Simulation summary

* (112̄0)-oriented YAlN₂ surface (R3̄m, #166), 8.0 Å thick: HSE06 hybrid DFT computed energy gap 1.90 eV
* beta-Si₃N₄, neutral Hᵢ, supercell of 42 atoms: optB88-vdW (remark: doubtful) net μ_spin per cell 0.440 μB, largest local spin magnetic moment μ_spin 0.033 μB
* (112̄0)-oriented AlBNP surface (P3m1, #156), 7.9 Å thick: MS2 (remark: doubtful: it includes the strain energy of another functional's geometry) specific surface energy 1.42 J m-2
* Zr₂SnPtS₈ (C2/m, #12), ultrathin sheet, 2-layer slab: PBE+D3(BJ) harmonic average of the effective mass of holes over crystal directions 0.501 mₑ
* Sn3Si3Ge2 (Cm): DFT (PBEsol) density of electronic states g(E) within roughly 0.4 eV on either side of the Fermi level 0.167 states/eV per atom
* WMoGe₂Si₂ (Amm2, #38), Hf_W, 16.7% Hf-doped: r2SCAN meta-GGA a-axis length 4.634 Å, unit cell dimension b 4.639 Å, unit-cell parameter c 8.044 Å, mean distance between the dopant and its 10 nearest neighbours 2.710 Å, lattice volume change on a per-atom basis 1.433 %
* Hf₂ZrS₂Se₄ (Cm, #8), ultrathin sheet, number of layers: 1: PBE0@PBE ionisation energy 6.45 eV
* IrNiSi2 (Pmc21), (010) surface, 17.9 Å film: r2SCAN meta-GGA vacuum work function 4.68 eV
* (1 1 0)-oriented rock-salt RbBr surface (Fm3̄m, #225), 7.4 Å thick: PBE0@PBE computed direct band gap 5.388 eV [observed: bulk RbBr (Fm-3m): band gap = 7.2 eV]
* In₃AlP₃As (Cm, #8): DFT (PBE) volume 25.7 Å^3/atom
* YVO4 (I41/amd), (110) surface, 7.5 Å film: DFT (PBEsol) specific surface energy 0.82 J m-2
* (1 1 1)-oriented Ti₃Ag surface (Pm3̄m, #221), 4.7 Å thick: r2SCAN meta-GGA (remark: doubtful) total DOS at the Fermi energy 1.901 states/eV per atom
* YNbO₄ (P2/c, #13), neutral Hᵢ, supercell of 24 atoms: r2SCAN+D3(BJ) net μ_spin per cell 1 μB, largest local spin magnetic moment μ_spin 0.299 μB
* Nb2CN (P3m1): DFT (PBEsol) a-axis length 3.264 Å, unit-cell parameter c 5.784 Å, mass density 6.593 g cm⁻³, average nearest-neighbor distance 2.018 Å, minimum distance between any two atoms 2.015 Å
* (112̄0)-oriented InGaBP₃ surface (P3m1, #156), 3.7 Å thick: DFT (PBEsol) electron affinity 3.91 eV
* (1 1 0)-oriented cubic GaP surface, 15.4 Å thick: DFT (PBE) electron affinity 4.13 eV [observed: electron affinity = 3.74 eV ((110) face, photoemission ionisation energy less the band gap)]
* MoC, (10-10) film, about 8 Å thick: DFT (PBEsol) vacuum work function 4.66 eV
* Cd2HgZn2S5 (R3m): DFT (PBEsol) ΔEf -0.60 eV atom⁻¹
* SnSeO4 (Pnma): DFT (PBEsol) a-axis length 8.891 Å, unit cell dimension b 5.694 Å, unit-cell parameter c 7.340 Å
* Si₇Ge₃CSn₃ (Cm, #8): PET-MAD-S 1.6 (machine-learned potential) elastic Debye temperature θD 391.7 K
* Mg₃CuCl₈ (P2/m, #10), ultrathin sheet, number of layers: 1: PBE+D3(BJ) total magnetic moment per atom 0.08 μB/atom
* (112̄0)-oriented NaBiS₂ surface (R3̄m, #166), 6.1 Å thick: DFT (PBEsol) computed direct band gap 0.508 eV [observed: NaBiS2 (alloy, Fm-3m): band gap = 1.4 eV (nanostructure, optical absorption)]
* CuAu-ordered Ga₀.₅Al₀.₅As: PBE+D3(BJ) computed largest gap near EF 1.208 eV, computed energy of the lowest unoccupied state relative to the highest occupied state 1.208 eV
* WMo₂ReS₈ (Pmm2, #25), neutral V_S (next to 1 Mo and 2 W), supercell of 24 atoms: r2SCAN+D3(BJ) density of electronic states g(E) within roughly 0.4 eV on either side of the Fermi level 0.324 states/eV per atom
* ordered SnSe₀.₅S₁.₅, ultrathin sheet: DFT (PBE) electron affinity 5.30 eV
* (0 1 0)-oriented ordered WGe₀.₅Si₁.₅ surface (Amm2, #38), 6.9 Å thick: DFT (PBE) specific surface energy 2.05 J m-2
* 2H-WS₂ (P6₃/mmc, #194), ultrathin sheet, number of layers: 1: PW91 (remark: doubtful: it includes the strain energy of another functional's geometry) ΔEf -0.84 eV atom⁻¹
* (112̄0)-oriented PdNi surface (P6̄m2, #187), 5.3 Å thick: DFT (PBEsol) vacuum work function 4.81 eV
* Pt8GeSi7 (Pm): DFT (PBEsol) density of electronic states g(E) within roughly 0.4 eV on either side of the Fermi level 0.258 states/eV per atom
* (101̄1)-oriented GeSb₂Se₂Te₂ surface (R3̄m, #166), 10.6 Å thick: DFT (PBEsol) specific surface energy 0.29 J m-2
* α-LiGaO2 (R-3m), N substituting for O, 1 in 14: r2SCAN meta-GGA a-axis length 2.933 Å, unit-cell parameter c 14.32 Å, mean distance between the dopant and its 6 nearest neighbours 2.122 Å, lattice volume change on a per-atom basis 0.870 %
* Ca₄BiSbO (I4mm, #107): HSE06 hybrid DFT computed energy gap 1.51 eV